Computed values

| Formula | Symmetry | Case | Theory | Remark | Largest local spin magnetic moment μ_spin [Bohr magnetons] | measured |
|---|---|---|---|---|---|---|
| Ca5MnP4 | Cm | (010) surface plane, thickness t = 8.1 Å | HSE12s | not the ground state | 4.374 | - |
| nickel(II) selenite | Pnma | - | BEEF-vdW | not the ground state | 1.601 | ordered moment 2.11 μB (perovskite, for Ni, 2.3 K, neutron powder diffraction) |
| BaIrGeO6 | P312 | (11-20) surface plane, thickness t = 5.1 Å | r2SCAN | not the ground state; doubtful: differences from other cells or methods may come from unequal k-meshes, smearings or other settings | 0.346 | - |
| MnBi2Se4 | I41/amd | - | PBEsol | - | 4.052 | MnBi2Se4 (C2/m): ordered moment 3.45 μB (single crystal, for Mn, 4.2 K, single-crystal neutron diffraction) |
| Cs2Co3S4 | C2/m | - | r2SCAN | - | 2.465 | - |
| copper(II) molybdate-III | P-1 | - | mBEEF | not the ground state | 0.688 | - |
| gadolinium(III) sulfide | Pnma | (001) surface plane, thickness t = 7.5 Å | HSE12 | - | 7.016 | - |
| In2MnZr2S6 | C2/m | (010) surface plane, thickness t = 16.3 Å | PBEsol | not the ground state | 4.082 | - |
| SrH2PbO2Br2 | Cm | substitutional N on the O site (NO) (2-fold site), on 1 of 16 sublattice sites | r2SCAN+rVV10 | doubtful: the result may have an error that comes from the set-up or the analysis | 0.264 | - |
| Mg2Cr2O7 | C2/m | (110) surface plane, thickness t = 9.9 Å | r2SCAN+rVV10 | - | 1.460 | - |
| perovskite calcium ferrate(IV) | Pnma | (100) surface plane, thickness t = 5.3 Å | PBEsol | - | 2.780 | - |
| delafossite SmCuO2 | - | (11-20) surface plane, thickness t = 3.6 Å | N12 | - | 5.135 | - |
| antiferrodistortive strontium titanium oxide | - | substitutional Ta on the Sr site (TaSr), on 1 of 8 sublattice sites | HSE06 | doubtful: differences from other cells or methods may come from unequal k-meshes, smearings or other settings | 0.280 | - |
| Rb4Au2SbBi | Amm2 | Cd substituting for Au, 1 in 8 | RS-DDH | - | 0.039 | - |
| Li3RuO4 | P2/c | - | r2SCAN-L | - | 1.840 | - |
| scheelite-type UGeO4 | - | (001) surface plane, thickness t = 11.0 Å | MS-B86bl | - | 2.058 | - |
| BaMo2F8 | Immm | - | PBEsol | not the ground state | 1.851 | - |
| Ag2Cr2SiS6 | C2/m | (010) surface plane, thickness t = 10.2 Å | HSE06 | not the ground state | 3.116 | - |
| FeCo2InN | P2/m | - | HSE06 | - | 2.518 | - |
| Ca2NiTe4O10Cl2 | P-1 | - | r2SCAN | - | 1.644 | - |
| ramsdellite-type titania | - | substitutional Ca on the Ti site (CaTi), 6.25% Ca doping | r2SCAN | - | 0.481 | - |
| uranium(V,VI) oxide | P-62m | - | r2SCAN | - | 0.593 | - |
| Cs2LiDyBr6 | P4/mmm | - | HSE06 | doubtful: the run may have ended in a false, metastable or unconverged electronic or spin state | 4.899 | - |
| CoTcCl6 | P-31m | - | rVV10 | - | 2.334 | - |